According to DFT-r2SCAN, Dy5Zn3 (space group P4/mmm) has an atomic volume of 24.8 A^3/atom.
At the DFT-r2SCAN level, tetragonal Ga3Mn5 (space group P4/mmm) shows a magnetization M of 0.00 Bohr magnetons per atom.
At the r²SCANh level, triclinic FeNa4O4 (space group P-1) shows an energy gap at the r²SCANh level of 2.08 eV and a difference between the direct and fundamental band gaps (r2SCANh) of 0.00 eV.
At the DFT-r2SCAN level, a (131) slab of orthorhombic NiLaSi2 (space group Cmcm) shows a meta-GGA (r2SCAN) adsorption energy for *O of -1.98 eV, a meta-GGA (r2SCAN) adsorption energy for *C of 1.67 eV and a r2SCAN adsorption energy of C relative to that of O of 3.65 eV.
According to r²SCAN, Reuss's bound at 300 K, tetragonal Au2SrF8 (space group I422) has a bulk modulus (Reuss bound) at 300 K calculated with r²SCAN of 28.9 GPa.
According to DFT-r2SCAN, orthorhombic YF3 has a ρ_calc of 5.06 g cm⁻³, an energy above the lowest-energy combination of other phases of -1051 meV per atom and an E_coh of 6.18 eV per atom. When it is measured, the density is 5 g/cm³ (orthorhombic) and the cohesive energy is 6.14 eV per atom (heats of formation).
At the DFT-r2SCAN level, Zr3CdN (space group Pm-3m) shows a ΔE_f of -0.90 eV per atom.
According to r²SCAN+rVV10, a (113) slab of tetragonal Bi2AuLa (space group P4/nmm) has a workfunction of 3.99 eV.
According to DFT-r2SCAN, orthorhombic Co3Fe2Th (space group Cmmm) has a ρ_calc of 9.76 g cm⁻³, an energy above the lowest-energy combination of other phases of 149 meV per atom, an E_coh of 4.94 eV per atom and a D(E_F) of 0.70 per eV per atom.
At the HSE06+D3 level, cubic BeZn3Se4 (space group P-43m) shows a magnetization M of 0.00 Bohr magnetons per atom.
According to DFT-HSE06, orthorhombic MnMgGeO4 (space group Pnma) has a calculated min. direct gap of 3.46 eV and a ρ_calc of 4.41 g cm⁻³.
According to r²SCAN+rVV10, orthorhombic Rb2C2O4 (space group Pbam) has an atomic volume of 15.6 A^3/atom. In the lab, Rb2C2O4 (Pbam) shows a volume of 16.09 Å³/atom (diffraction).
At the DFT-r2SCAN level, a (010) slab of orthorhombic Fe4Cr (space group Fmmm) shows a specific surface energy of 2.27 J m-2.
At the r²SCAN+rVV10 level, a (10-12) slab of hexagonal AlTiZr (space group P6_3/mmc) shows a workfunction of 4.00 eV.
At the DFT-r2SCAN level, a (10-12) slab of hexagonal Ti5Si3C (space group P6_3/mcm) shows a specific surface energy of 2.21 J m-2.
According to DFT-r2SCAN, a (0001) slab of trigonal CuIr2 (space group P-3m1) has a meta-GGA (r2SCAN) adsorption energy for *H of -0.61 eV, a meta-GGA (r2SCAN) adsorption energy for *S of -2.30 eV and a r2SCAN adsorption energy of H relative to that of S of 1.69 eV.